sodium hexafluorocobaltate (Na3CoF6) (P2_1/c, No. 14) | PBE+U | volume: 12.9 Å³/atom
gallium monophosphide (GaP) (R-3m, No. 166), under 12 GPa | GLLB-SC | calculated band gap: 1.07 eV; vs expt.: GaP (cubic, F-43m) at ambient pressure: band gap 2.26 eV (300 K)
TiHfCN (P4/mmm, No. 123), under uniaxial strain of +1.6% in the [001] direction | r²SCAN | lowest optical phonon at the zone centre (negative if imaginary): 216.2 cm⁻¹
HfZr2NbN4 (Cmmm, No. 65), under biaxial strain of +0.75% in the (001) plane | PBEsol | calculated band gap: 0.00 eV
MnFe3Ni4 (I4/mmm), +1.5% uniaxial strain along [001], other dimensions held | MEAM (force field) | energy relative to the unstrained cell: 2.131 meV/atom | uniaxial stress, positive in tension: 3.886 GPa
MnCo3 (P4/mmm) | PBEsol | formation energy: 0.09 eV/atom
AgVOSe (Pmm2, No. 25) | WC | density of states within about 0.2 eV of the Fermi level: 0.469 states/eV per atom | mean Fermi velocity: 2.856 10⁵ m/s | spin polarisation near the Fermi level: 59.37 % | largest spin moment on one atom: 1.684 μB
Fe3PtPd4Ni4 (Pmm2, No. 25), [100], [010] shear strain component = +1.5% | EAM (force field) | energy relative to the unstrained cell: 0.655 meV/atom | shear stress: 1.103 GPa
Cd3Cu4O7 (Imm2) | AM05+U | largest spin moment on one atom: 0.570 μB
CrFeBr6, 2D sheet, both in-plane lattice constants changed by +0.8% | PBEsol (remark: not the ground state) | net magnetic moment: 1.00 μB/atom
Cu12Sn2SiGe (Fmm2), -3% biaxial strain in the (010) plane, other dimensions held | PBE (remark: doubtful) | energy relative to the unstrained cell: 23.48 meV/atom
WS2 (P63/mmc), +1% biaxial strain in the (0001) plane | GW (G0W0@PBEsol) | calculated band gap: 1.33 eV; vs expt.: unstrained WS2 (2H, P63/mmc): band gap 1.3 eV (indirect)
ε-diindium trisulfide | revPBE+D3(BJ) | volume: 21.9 Å³/atom; vs expt.: volume 21.83 Å³/atom (diffraction)
hafnium(IV) sulfide (HfS2), 2D sheet | r²SCAN | lowest optical phonon at the zone centre (negative if imaginary): 156.5 cm⁻¹
CoRuAl2 (P4/mmm, No. 123) | r²SCAN | calculated band gap: 0.00 eV
In2Ga5As7 (P1), +2.4% biaxial strain in the (100) plane, other dimensions held | r²SCAN | calculated band gap: 0.20 eV
calcium selenogallate (CaGa2Se4) (I-4, No. 82) | r²SCAN | formation energy: -1.13 eV/atom
calcium carbodiimide (CaCN2) (R-3m, No. 166) | LDA | hole mass (harmonic mean over directions): 0.744 m_e
CeAg2Si2 (I4/mmm) | PBEsol | lattice constant a: 4.174 Å | lattice constant c: 10.54 Å | density: 7.450 g/cm³ | mean distance to the nearest neighbour: 2.579 Å; vs expt.: a = 4.247, c = 10.64 Å (diffraction)
Cu2PbO2 (C2/c, No. 15), [001], [010] shear strain component = +1.12% | PW91 | mean electron effective mass: 0.40 m_e
BaFe2ZrO6 (P4/mmm, No. 123) | PBEsol (remark: doubtful) | net magnetic moment: 0.41 μB/atom
SnGeSi2O8 (C2, No. 5) | r²SCAN | hole mass (harmonic mean over directions): 3.403 m_e
FeCoSi4 (R-3m), +2.4% uniaxial strain along [1-100], other dimensions held | SCAN | density of states within about 0.2 eV of the Fermi level: 0.576 states/eV per atom
CaSnHfTiO6 (F-43m, No. 216) | PBEsol | volume: 12.6 Å³/atom